First-principles data

formula & space group & theory & result & lab value \\
\hline
Ta3Ir4Al & P4/mmm & r2SCAN, quasi-harmonic to first order & r²SCAN orientation-averaged coefficient of linear thermal expansion at 300 K 7.4 ppm/K; r²SCAN mean coefficient of linear thermal expansion (CLTE) between 300 and 1000 K 7.7 ppm/K; r2SCAN Grüneisen parameter γ at 300 K 2.38; isochoric temperature derivative of pressure at 300 K from r2SCAN 6.21 MPa/K & - \\
MnNiAl$_{2}$ & P4/mmm, #123 & r2SCAN, quasi-harmonic to first order & r²SCAN orientation-averaged coefficient of linear thermal expansion at 300 K 13.0 ppm/K; r²SCAN mean coefficient of linear thermal expansion (CLTE) between 300 and 1000 K 14.1 ppm/K; r2SCAN Grüneisen parameter γ at 300 K 1.52; isochoric temperature derivative of pressure at 300 K from r2SCAN 4.41 MPa/K & - \\
YIn$_{2}$ & I4$_{1}$/amd, #141 & r2SCAN, quasi-harmonic to first order & r²SCAN orientation-averaged coefficient of linear thermal expansion at 300 K 16.4 ppm/K; r²SCAN mean coefficient of linear thermal expansion (CLTE) between 300 and 1000 K 16.8 ppm/K; r2SCAN Grüneisen parameter γ at 300 K 1.79; isochoric temperature derivative of pressure at 300 K from r2SCAN 2.88 MPa/K & - \\
zircon-type YAsO4 & I41/amd & r2SCAN, quasi-harmonic to first order & r²SCAN orientation-averaged coefficient of linear thermal expansion at 300 K 3.8 ppm/K; r²SCAN mean coefficient of linear thermal expansion (CLTE) between 300 and 1000 K 4.9 ppm/K; r2SCAN Grüneisen parameter γ at 300 K 0.66; isochoric temperature derivative of pressure at 300 K from r2SCAN 1.51 MPa/K & - \\
B27 FeB & - & r2SCAN, quasi-harmonic to first order & r²SCAN orientation-averaged coefficient of linear thermal expansion at 300 K 7.4 ppm/K; r²SCAN mean coefficient of linear thermal expansion (CLTE) between 300 and 1000 K 8.9 ppm/K; r2SCAN Grüneisen parameter γ at 300 K 1.37; isochoric temperature derivative of pressure at 300 K from r2SCAN 5.07 MPa/K & linear thermal expansion coefficient 9.5 10⁻⁶/K (approximate, up to about 100 C) \\
Hf$_{3}$ZrNb$_{2}$Al$_{2}$ & Pm, #6 & r2SCAN, quasi-harmonic to first order & r²SCAN orientation-averaged coefficient of linear thermal expansion at 300 K 7.8 ppm/K; r2SCAN Grüneisen parameter γ at 300 K 1.40; isochoric temperature derivative of pressure at 300 K from r2SCAN 2.87 MPa/K; coefficient of thermal expansion α$_{a}$ in the a direction at 300 K calculated with r2SCAN 11.5 ppm/K; linear thermal expansion coefficient along the b axis at 300 K (r2SCAN) 2.5 ppm/K; r²SCAN linear thermal expansion coefficient α$_{c}$ at 300 K 9.2 ppm/K & - \\
rutile GeO$_{2}$ & - & r2SCAN, quasi-harmonic to first order & r²SCAN orientation-averaged coefficient of linear thermal expansion at 300 K 5.3 ppm/K; r²SCAN mean coefficient of linear thermal expansion (CLTE) between 300 and 1000 K 7.0 ppm/K; r2SCAN Grüneisen parameter γ at 300 K 1.24; isochoric temperature derivative of pressure at 300 K from r2SCAN 3.72 MPa/K & linear thermal expansion coefficient 4.51 10⁻⁶/K (tetragonal, 300 K, directional average), Grüneisen parameter 1.166 (rutile, 293 K, thermal, from Hill average bulk modulus, ultrasonic pulse) \\
LaNiAsO$_{6}$ & P$\bar{6}$c2, #188 & r2SCAN, quasi-harmonic to first order & r²SCAN orientation-averaged coefficient of linear thermal expansion at 300 K 4.3 ppm/K; r²SCAN mean coefficient of linear thermal expansion (CLTE) between 300 and 1000 K 5.7 ppm/K; r2SCAN Grüneisen parameter γ at 300 K 0.84; isochoric temperature derivative of pressure at 300 K from r2SCAN 2.07 MPa/K & - \\
K$_{2}$Ba$_{2}$Mg$_{7}$Ga$_{4}$F$_{24}$ & Fd$\bar{3}$m, #227 & r2SCAN, quasi-harmonic to first order & r²SCAN orientation-averaged coefficient of linear thermal expansion at 300 K 21.3 ppm/K; r2SCAN Grüneisen parameter γ at 300 K 1.51; isochoric temperature derivative of pressure at 300 K from r2SCAN 4.05 MPa/K & - \\
NiTiTe$_{2}$ & P$\bar{3}$m1, #164 & r2SCAN, quasi-harmonic to first order & r²SCAN orientation-averaged coefficient of linear thermal expansion at 300 K 18.6 ppm/K; r2SCAN Grüneisen parameter γ at 300 K 1.57; isochoric temperature derivative of pressure at 300 K from r2SCAN 3.07 MPa/K & - \\
Sc$_{6}$Ni$_{18}$Ge$_{11}$ & Immm, #71 & r2SCAN, quasi-harmonic to first order & r²SCAN orientation-averaged coefficient of linear thermal expansion at 300 K 12.6 ppm/K; r²SCAN mean coefficient of linear thermal expansion (CLTE) between 300 and 1000 K 13.4 ppm/K; r2SCAN Grüneisen parameter γ at 300 K 2.03; isochoric temperature derivative of pressure at 300 K from r2SCAN 6.01 MPa/K & - \\
YCoC & P4$_{2}$/mmc, #131 & r2SCAN, quasi-harmonic to first order & r²SCAN orientation-averaged coefficient of linear thermal expansion at 300 K 5.4 ppm/K; r²SCAN mean coefficient of linear thermal expansion (CLTE) between 300 and 1000 K 6.6 ppm/K; r2SCAN Grüneisen parameter γ at 300 K 0.97; isochoric temperature derivative of pressure at 300 K from r2SCAN 2.13 MPa/K & - \\
BeAl31As32 & P-43m & r2SCAN, quasi-harmonic to first order & r²SCAN orientation-averaged coefficient of linear thermal expansion at 300 K 4.7 ppm/K; r²SCAN mean coefficient of linear thermal expansion (CLTE) between 300 and 1000 K 5.6 ppm/K; r2SCAN Grüneisen parameter γ at 300 K 0.66; isochoric temperature derivative of pressure at 300 K from r2SCAN 1.05 MPa/K & - \\
FeSi-type OsSi & P2$_{1}$3, #198 & r2SCAN, quasi-harmonic to first order & r²SCAN orientation-averaged coefficient of linear thermal expansion at 300 K 4.3 ppm/K; r²SCAN mean coefficient of linear thermal expansion (CLTE) between 300 and 1000 K 4.7 ppm/K; r2SCAN Grüneisen parameter γ at 300 K 1.08; isochoric temperature derivative of pressure at 300 K from r2SCAN 2.86 MPa/K & - \\
Zn$_{2}$SiO$_{4}$-II & - & r2SCAN, quasi-harmonic to first order & r²SCAN orientation-averaged coefficient of linear thermal expansion at 300 K 2.3 ppm/K; r²SCAN mean coefficient of linear thermal expansion (CLTE) between 300 and 1000 K 3.7 ppm/K; r2SCAN Grüneisen parameter γ at 300 K 0.39; isochoric temperature derivative of pressure at 300 K from r2SCAN 1.00 MPa/K & Zn2SiO4 (willemite, R-3): linear thermal expansion coefficient 0.8 10⁻⁶/K (300 K, average over axes), Grüneisen parameter 0.52 (high-temperature limit, thermal expansion) \\
Na5Pr4Ge4O16F & I-4 & r2SCAN, quasi-harmonic to first order & r²SCAN orientation-averaged coefficient of linear thermal expansion at 300 K 13.8 ppm/K; r²SCAN mean coefficient of linear thermal expansion (CLTE) between 300 and 1000 K 15.0 ppm/K; r2SCAN Grüneisen parameter γ at 300 K 1.52; isochoric temperature derivative of pressure at 300 K from r2SCAN 3.58 MPa/K & - \\
Dy$_{3}$Cu$_{3}$Sb$_{4}$ & I$\bar{4}$3d, #220 & r2SCAN, quasi-harmonic to first order & r²SCAN orientation-averaged coefficient of linear thermal expansion at 300 K 13.9 ppm/K; r²SCAN mean coefficient of linear thermal expansion (CLTE) between 300 and 1000 K 14.2 ppm/K; r2SCAN Grüneisen parameter γ at 300 K 1.88; isochoric temperature derivative of pressure at 300 K from r2SCAN 3.46 MPa/K & - \\
ordered Na$_{0.25}$Li$_{2.75}$P & Pm$\bar{3}$m, #221 & r2SCAN+rVV10, quasi-harmonic to first order & r²SCAN orientation-averaged coefficient of linear thermal expansion at 300 K 38.9 ppm/K; r2SCAN Grüneisen parameter γ at 300 K 1.96; isochoric temperature derivative of pressure at 300 K from r2SCAN 4.99 MPa/K & - \\
Sr$_{6}$Mg$_{23}$In & Fm$\bar{3}$m, #225 & r2SCAN, quasi-harmonic to first order & r²SCAN orientation-averaged coefficient of linear thermal expansion at 300 K 17.8 ppm/K; r²SCAN mean coefficient of linear thermal expansion (CLTE) between 300 and 1000 K 18.5 ppm/K; r2SCAN Grüneisen parameter γ at 300 K 1.11; isochoric temperature derivative of pressure at 300 K from r2SCAN 1.57 MPa/K & - \\
Tb$_{4}$MgGa$_{6}$Al$_{6}$ & Im$\bar{3}$m, #229 & r2SCAN, quasi-harmonic to first order & r²SCAN orientation-averaged coefficient of linear thermal expansion at 300 K 14.8 ppm/K; r²SCAN mean coefficient of linear thermal expansion (CLTE) between 300 and 1000 K 15.6 ppm/K; r2SCAN Grüneisen parameter γ at 300 K 1.64; isochoric temperature derivative of pressure at 300 K from r2SCAN 3.32 MPa/K & - \\
ZrSiO4 & I41/amd & r2SCAN, quasi-harmonic to first order & r²SCAN orientation-averaged coefficient of linear thermal expansion at 300 K 2.9 ppm/K; r²SCAN mean coefficient of linear thermal expansion (CLTE) between 300 and 1000 K 4.0 ppm/K; r2SCAN Grüneisen parameter γ at 300 K 0.74; isochoric temperature derivative of pressure at 300 K from r2SCAN 1.86 MPa/K & linear thermal expansion coefficient 4.2 10⁻⁶/K (zircon, 293 to 1273 K), Grüneisen parameter 0.89 (zircon, from thermal expansion, bulk modulus and specific heat, from elastic constants) \\
calcite LuBO$_{3}$ & - & r2SCAN, quasi-harmonic to first order & r²SCAN orientation-averaged coefficient of linear thermal expansion at 300 K 3.5 ppm/K; r²SCAN mean coefficient of linear thermal expansion (CLTE) between 300 and 1000 K 4.6 ppm/K; r2SCAN Grüneisen parameter γ at 300 K 0.67; isochoric temperature derivative of pressure at 300 K from r2SCAN 1.59 MPa/K; coefficient of thermal expansion α$_{a}$ in the a direction at 300 K calculated with r2SCAN -0.7 ppm/K; linear thermal expansion coefficient along the b axis at 300 K (r2SCAN) -0.7 ppm/K & linear thermal expansion coefficient 13 10⁻⁶/K (calcite, along c), linear thermal expansion coefficient -0.33 10⁻⁶/K (in the basal plane, 293 K, high-temperature powder XRD) \\
thiogallate-type CdAl$_{2}$S$_{4}$ & - & r2SCAN, quasi-harmonic to first order & r²SCAN orientation-averaged coefficient of linear thermal expansion at 300 K 6.6 ppm/K; r²SCAN mean coefficient of linear thermal expansion (CLTE) between 300 and 1000 K 7.5 ppm/K; r2SCAN Grüneisen parameter γ at 300 K 0.55; isochoric temperature derivative of pressure at 300 K from r2SCAN 0.85 MPa/K & - \\
AlTaO$_{4}$ & Pbcn, #60 & r2SCAN, quasi-harmonic to first order & r²SCAN orientation-averaged coefficient of linear thermal expansion at 300 K 4.4 ppm/K; r²SCAN mean coefficient of linear thermal expansion (CLTE) between 300 and 1000 K 5.8 ppm/K; r2SCAN Grüneisen parameter γ at 300 K 1.17; isochoric temperature derivative of pressure at 300 K from r2SCAN 3.35 MPa/K & - \\
Ca2Fe2N3 & C2/m & r2SCAN, quasi-harmonic to first order & r²SCAN orientation-averaged coefficient of linear thermal expansion at 300 K 10.2 ppm/K; r²SCAN mean coefficient of linear thermal expansion (CLTE) between 300 and 1000 K 11.7 ppm/K; r2SCAN Grüneisen parameter γ at 300 K 1.34; isochoric temperature derivative of pressure at 300 K from r2SCAN 3.39 MPa/K & - \\
NiZn2 & Cmcm & r2SCAN, quasi-harmonic to first order & r²SCAN orientation-averaged coefficient of linear thermal expansion at 300 K 15.7 ppm/K; r²SCAN mean coefficient of linear thermal expansion (CLTE) between 300 and 1000 K 16.5 ppm/K; r2SCAN Grüneisen parameter γ at 300 K 2.06; isochoric temperature derivative of pressure at 300 K from r2SCAN 6.65 MPa/K & - \\
La$_{6}$Mg$_{23}$Si & Fm$\bar{3}$m, #225 & r2SCAN, quasi-harmonic to first order & r²SCAN orientation-averaged coefficient of linear thermal expansion at 300 K 15.9 ppm/K; r²SCAN mean coefficient of linear thermal expansion (CLTE) between 300 and 1000 K 16.7 ppm/K; r2SCAN Grüneisen parameter γ at 300 K 1.23; isochoric temperature derivative of pressure at 300 K from r2SCAN 1.85 MPa/K & - \\
InAl11O17 & P63/mmc & r2SCAN, quasi-harmonic to first order & r²SCAN orientation-averaged coefficient of linear thermal expansion at 300 K 5.5 ppm/K; r²SCAN mean coefficient of linear thermal expansion (CLTE) between 300 and 1000 K 7.3 ppm/K; r2SCAN Grüneisen parameter γ at 300 K 1.08; isochoric temperature derivative of pressure at 300 K from r2SCAN 2.71 MPa/K & - \\
LiNi$_{3}$ & Imm2, #44 & r2SCAN, quasi-harmonic to first order & r²SCAN orientation-averaged coefficient of linear thermal expansion at 300 K 13.3 ppm/K; r²SCAN mean coefficient of linear thermal expansion (CLTE) between 300 and 1000 K 14.8 ppm/K; r2SCAN Grüneisen parameter γ at 300 K 1.64; isochoric temperature derivative of pressure at 300 K from r2SCAN 5.72 MPa/K & - \\
BeW$_{6}$O$_{12}$ & R3, #146 & r2SCAN, quasi-harmonic to first order & r²SCAN orientation-averaged coefficient of linear thermal expansion at 300 K 3.6 ppm/K; r²SCAN mean coefficient of linear thermal expansion (CLTE) between 300 and 1000 K 4.7 ppm/K; r2SCAN Grüneisen parameter γ at 300 K 0.67; isochoric temperature derivative of pressure at 300 K from r2SCAN 1.62 MPa/K & - \\
CaO2 & C2/c & r2SCAN, quasi-harmonic to first order & r²SCAN orientation-averaged coefficient of linear thermal expansion at 300 K 13.2 ppm/K; r²SCAN mean coefficient of linear thermal expansion (CLTE) between 300 and 1000 K 14.9 ppm/K; r2SCAN Grüneisen parameter γ at 300 K 1.47; isochoric temperature derivative of pressure at 300 K from r2SCAN 3.92 MPa/K & - \\
YRhB$_{2}$O$_{6}$ & C2/c, #15 & r2SCAN, quasi-harmonic to first order & r²SCAN orientation-averaged coefficient of linear thermal expansion at 300 K 5.9 ppm/K; r²SCAN mean coefficient of linear thermal expansion (CLTE) between 300 and 1000 K 7.9 ppm/K; r2SCAN Grüneisen parameter γ at 300 K 1.37; isochoric temperature derivative of pressure at 300 K from r2SCAN 3.75 MPa/K & - \\